DFT results

r²SCAN predicts that Mo6SnGe (P4/mmm) has a ΔH_f of 0.2 eV/atom. GGA-PBEsol predicts that ordered Mg0.75Zn0.25Se0.5Te0.5 (#160) has a mean atomic volume of 28 Å³ per atom. EAM (force field) predicts that NiPdTi2 (#6) (remark: doubtful) has a bulk modulus B of 128 GPa. PET-OMat-S (machine-learned potential) predicts that EuCd (Pnma) has a Voigt–Reuss–Hill shear modulus of 8.63 GPa, a Young's modulus (Voigt–Reuss–Hill average) of 23.29 GPa, a ν_VRH of 0.349, a polycrystalline longitudinal sound velocity of 2.342 km s⁻¹, a speed of sound (shear waves, polycrystal) of 1.129 km s⁻¹ and an elastic-constant Debye temperature T_D of 118.5 K. r²SCAN predicts that MnGa2Se4 (#82) (uniaxially strained by +1% along [001]) has an onset energy of strong light absorption (abs. coeff. 10/μm) of 2.871 eV, an optical reflectivity at a wavelength of 589 nm of 24.23 %, a real refractive index (589 nm) of 2.936, a k (589 nm) of 0.076, a real refractive index (193 nm) of 2.140 and a k (193 nm) of 1.836. rigid-ion Morse (force field) predicts that Mg2GeO4 (#122) (-3% equibiaxial strain in (001)) has a mean atomic volume of 12 Å³ per atom. In the lab, unstrained Mg2GeO4 (Fd-3m) shows a volume of 10.01 Å³/atom (diffraction). r²SCAN gives C6H28N6S6Sn2 (#2) a mean atomic volume of 11 Å³ per atom. In the lab, it shows a volume of 11.03 Å³/atom (170 K, diffraction). GGA-PBEsol gives alpha-TeVO4 (P21/c) (+1.5% biaxial strain in the (100) plane, other dimensions held) a maximum site-projected spin moment of 0.990 Bohr magnetons, a ΔE vs. the undeformed cell of 3.370 meV per atom and a mean in-plane stress σ_∥ (positive = tensile) of 3.261 GPa. PET-OMat-S (machine-learned potential) gives Ti4AlSiC2 (#187) an elastic modulus C44 of 116.4 GPa, a ν_VRH of 0.195, a polycrystalline longitudinal sound velocity of 8.464 km s⁻¹, a speed of sound (shear waves, polycrystal) of 5.209 km s⁻¹ and an elastic-constant Debye temperature T_D of 719.0 K. r²SCAN predicts that Ag3Sn5 (#47) has a computed bandgap of 0.0 eV. HSE predicts that CaZrSO6 (P312) has a computed bandgap of 4.1 eV. DFT-LDA gives Na2HgSnSSe3 (Cm) a mean atomic volume of 26 Å³ per atom. GAM gives MgNi2O3 (C2/m) a magnetic moment per atom of 0.7 μ_B/atom. BEEF-vdW predicts that LaCuO3 (#167) (uniaxially strained by +2% along [11-20]) has a mean atomic volume of 12 Å³ per atom. When unstrained LaCuO3 (R-3c) is measured, the volume is 11.54 Å³/atom (diffraction). PET-MAD-S 1.6 (machine-learned potential) predicts that V4GaPb (#123) (remark: without LO-TO splitting) has a maximum zone-center phonon frequency (no LO-TO splitting) of 317 cm-1. HSE06+D3 predicts that C6H18N8O6S2 (#2) has an a of 6.996 Å, a b-axis length of 7.161 Å, a lattice parameter c of 7.807 Å, a density of 1.653 g/cm³, a nearest-neighbor distance averaged over all atoms of 1.109 Å and a d_min(N–first shell) of 1.010 Å. HSE gives BaCaSbH (#186) a mean atomic volume of 33 Å³ per atom. MVS gives ordered CoGa0.75Al0.25 (#166) a computed bandgap of 0.0 eV. GLLB-SC predicts that ZnGaAlS4 (#82) (under 0.5 GPa pressure) has an effective mass of electrons of 0.30 m0. GGA-PBEsol predicts that Cr3Si-type Mo3Si (-3% equibiaxial strain in (001)) has a ΔE vs. the undeformed cell of 50.09 meV per atom and a mean in-plane stress σ_∥ (positive = tensile) of -19.35 GPa. DFT-LDA predicts that Ag2Sn3Pb (#224) (remark: doubtful) has a mean density of states in a window of roughly ±0.4 eV centred on E_F of 0.596 states/eV per atom. GGA-PBEsol gives AgPd2Zn (#225) a mean atomic volume of 15 Å³ per atom. GGA-PBEsol gives D022 VPt3 (I4/mmm) (+0.75% biaxial strain in the (100) plane) a magnetic moment per atom of 0.1 μ_B/atom. In the lab, unstrained VPt3 (I4/mmm) shows a saturation moment per atom of 0.025 μB (4.2 K, high-field magnetization to 150 kOe). r²SCAN+rVV10 gives Ti4Te3SeH4I4 (#160) a hole effective mass m_h* harmonically averaged over directions of 0.861 m0. MS-B86bl predicts that Li2SiTe3 (#44) has an effective mass of electrons of 0.34 m0. PET-OMAD-S (machine-learned potential) gives Au2Cu3 (#12) an elastic-constant Debye temperature T_D of 217.1 K. HSE gives NaAg2AlBr6 (#225) a computed bandgap of 2.1 eV. optB86b-vdW predicts that Ca2CrO3Br (#129) (remark: not the ground state) has a maximum site-projected spin moment of 2.660 Bohr magnetons. DFT-LDA predicts that NaAlSiO4 (#5) has an effective mass of electrons of 0.49 m0. GGA-PBEsol gives CuGeF4 (#15) (under 3 GPa pressure) a maximum site-projected spin moment of 0.640 Bohr magnetons. Hartree-Fock gives LuAgO2 (#194) a computed bandgap of 11.3 eV. GGA-PBEsol predicts that SnSO3 (#11) has a ΔH_f of -1.3 eV/atom.